Crystal; Space group; Case; experiment; Method; Enthalpy of formation [eV per atom]
tetragonal Cs₂NaTa(O₂)₄; I4̄2m, No. 121; -; -; r2SCAN; -1.48
Heusler Co₂MnSi; Fm3̄m, No. 225; -; formation enthalpy = -169.6 kJ/mol (powder, 298 K, high-temperature direct synthesis calorimetry); r2SCAN; -0.49
rhombohedral ScHfTi₂N₄; R3m, No. 160; -; -; r2SCAN; -1.97
orthorhombic AlI₃; Imm2, No. 44; -; AlI3 (P21/c): formation enthalpy = -310 kJ/mol, or -0.803 eV/atom (298 K); r2SCAN+rVV10; -0.72
HoCu3Cl6; R3; -; -; r2SCAN; -1.37
Ni3HgSnS2; R-3m; -; -; r2SCAN; -0.34
monoclinic AlRhO₃; C2/m, No. 12; -; -; r2SCAN; -2.03
triclinic Ti(SCN)₂Cl₂; P1̄, No. 2; -; -; r2SCAN+D4; -0.59
rhombohedral Sr₂Mg₃Ag; R3̄m, No. 166; -; -; PBE; -0.15
monoclinic NaCaVO₄; P2₁, No. 4; spin polarization neglected; -; r2SCAN; -2.76
rhombohedral K₄Pt₃; R3̄m, No. 166; -; -; r2SCAN+rVV10; 0.07
monoclinic Ta₂O₅; C2, No. 5; -; Ta2O5 (phase not stated): formation enthalpy = -2100 kJ/mol (298 K); r2SCAN; -2.68